Calculated properties

Task: estimate the r²SCAN+rVV10 result for paraelectric antimony sulphoiodide.
Answer: lattice parameter a 8.633 Å, length of lattice vector b 4.087 Å and c-axis lattice parameter 10.227 Å
In the lab, it shows a = 8.52, b = 4.1, c = 10.13 Å (diffraction, on the paper's own axes).

Task: estimate the r²SCAN result for cyanospinel potassium cadmium cyanide.
Answer: lattice parameter a 12.868 Å
In the lab, it shows a = 12.84 Å (spinel).

Q: What does vdW-DF3-opt2 give for Cs2HgSn3Se8 in P212121?
A: The lattice parameter a is 7.958 Å, the length of lattice vector b is 12.511 Å and the c-axis lattice parameter is 18.544 Å.
When it is measured, a = 7.92, b = 12.666, c = 18.538 Å (293 K, diffraction, on the paper's own axes).

Q: What does LAK give for cubic Laves phase Al2Gd?
A: The lattice parameter a is 7.934 Å.
As measured, Al2Gd (Fd-3m) has a = 7.9 Å (powder).

Q: What does revPBE give for Li (elemental lithium) in Im-3m?
A: The lattice parameter a is 3.484 Å.
Measurements on it find a = 3.49 Å (bcc).

Task: estimate the rVV10 result for HgF (dimercury difluoride) in I4/mmm.
Answer: lattice parameter a 3.697 Å and c-axis lattice parameter 11.124 Å
Experiment gives HgF (I4/mmm) a = 3.67, c = 10.9 Å (D3_1 type).

Q: What does r²SCAN+rVV10 give for marcasite-type ruthenium diphosphide?
A: The lattice parameter a is 5.110 Å, the length of lattice vector b is 5.892 Å and the c-axis lattice parameter is 2.887 Å.
When RuP2 (Pnnm) is measured, a = 5.117, b = 5.891, c = 2.871 Å (diffraction, on the paper's own axes).

Task: estimate the r²SCAN+U result for helvite (Mn4Be3Si3O12S).
Answer: lattice parameter a 8.296 Å
Experiment gives it a = 8.291 Å (helvite).

Task: estimate the B3LYP result for In3Ce in Pm-3m.
Answer: lattice parameter a 4.819 Å
Experiment gives In3Ce (Pm-3m) a = 4.69 Å (single crystal, powder X-ray diffraction).

Task: estimate the vdW-DF-cx result for cubic dimagnesium silicide.
Answer: lattice parameter a 6.351 Å
In experiments on it, a = 6.339 Å (cubic C1).

Q: What does r²SCAN0 give for europium iron garnet (EuIG)?
A: The lattice parameter a is 12.445 Å.
Experiment gives it a = 12.498 Å (garnet).

Task: estimate the GGA-PBE result for rock salt calcium monotelluride in Fm-3m.
Answer: lattice parameter a 6.399 Å
Experimentally, it has a = 6.345 Å (rocksalt).

Q: What does rev-vdW-DF2 give for scheelite-type lead tungsten oxide?
A: The lattice parameter a is 5.492 Å and the c-axis lattice parameter is 12.086 Å.
Experiment gives PbWO4 (I41/a) a = 5.432, c = 12.048 Å (290 K, diffraction).

Task: estimate the r²SCAN result for delta-aluminium oxide hydroxide in Pmn21.
Answer: lattice parameter a 2.830 Å, length of lattice vector b 4.221 Å and c-axis lattice parameter 4.710 Å
In the lab, it shows a = 2.832, b = 4.224, c = 4.713 Å (diffraction, on the paper's own axes).

Q: What does AM05 give for beta-AuTi3?
A: The lattice parameter a is 5.036 Å.
As measured, it has a = 5.096 Å (A15, X-ray diffraction).

Task: estimate the B3LYP result for AlB2-type scandium diboride.
Answer: lattice parameter a 3.143 Å and c-axis lattice parameter 3.549 Å
Experimentally, it has a = 3.146, c = 3.517 Å (AlB2 type).